{"formula": "Rh₅Cu", "sg": "#123", "case": "at a pressure of 4 GPa", "xc": "r2SCAN", "a-axis lattice constant [Å]": 2.677, "c-axis lattice parameter [Å]": 11.05, "theoretical density [g/cm3]": 12.12, "avg. NN distance rNN [Å]": 2.627}
{"formula": "wurtzite aluminum arsenide", "sg": "#186", "case": "-1.2% [0001] uniaxial strain", "xc": "GFN1-xTB (tight binding)", "atomic volume [Å^3/atom]": 21.6, "measured": "unstrained AlAs (F-43m): volume = 22.67 Å³/atom (diffraction)"}
{"formula": "CeCo2P2", "sg": "I4/mmm", "xc": "LDA", "calculated energy band gap [eV]": 0.00}
{"formula": "Ba₃B₂Sn₃O₁₂", "sg": "#189", "case": "at the lattice parameters of Ba₃B₂Ti₃O₁₂", "xc": "PBEsol", "total (electronic + ionic) dielectric constant": 13.8}
{"formula": "orthorhombic LaScO3", "sg": "Pnma", "case": "+1.6% biaxial strain in the (001) plane, other dimensions held", "xc": "r2SCAN", "avg. NN distance rNN [Å]": 2.177, "minimum first-shell distance around Sc [Å]": 2.114, "longest Sc bond length in the first coordination shell [Å]": 2.142}
{"formula": "Y₂AsO₂", "sg": "#139", "xc": "PBEsol", "K0 [GPa]": 82}
{"formula": "NiAs-type scandium monotelluride", "sg": "#194", "xc": "r2SCAN", "remark": "without LO-TO splitting", "highest phonon wavenumber at q = 0 (without LO–TO splitting) [cm⁻¹]": 210}
{"formula": "In₂TeSe", "sg": "#46", "xc": "r2SCAN", "mean interatomic distance between selenium and its 2 nearest neighbouring atoms [Å]": 2.625}
{"formula": "LuNi₂Si₂", "sg": "#139", "case": "-2% [100] uniaxial strain", "xc": "SOGGA", "density of states within about 0.2 eV of the Fermi energy [states/eV per atom]": 0.641, "strain energy [meV atom⁻¹]": 3.325, "axial stress under uniaxial loading (tensile positive) [GPa]": -3.612}
{"formula": "GaAl₂P₃", "sg": "#20", "xc": "WC", "calculated energy band gap [eV]": 1.48}
{"formula": "V₄MoAl", "sg": "#123", "case": "at a pressure of 4 GPa", "xc": "PBEsol", "remark": "without LO-TO splitting", "highest phonon wavenumber at q = 0 (without LO–TO splitting) [cm⁻¹]": 361}
{"formula": "Li3Ga", "sg": "Fm-3m", "case": "-3.6% biaxial strain in the (110) plane, other dimensions held", "xc": "MS2", "density of states within about 0.2 eV of the Fermi energy [states/eV per atom]": 0.371, "average electron speed at the Fermi level [10⁵ m/s]": 8.413, "strain energy [meV atom⁻¹]": 11.28, "⟨σ∥⟩ (tension positive) [GPa]": -3.289}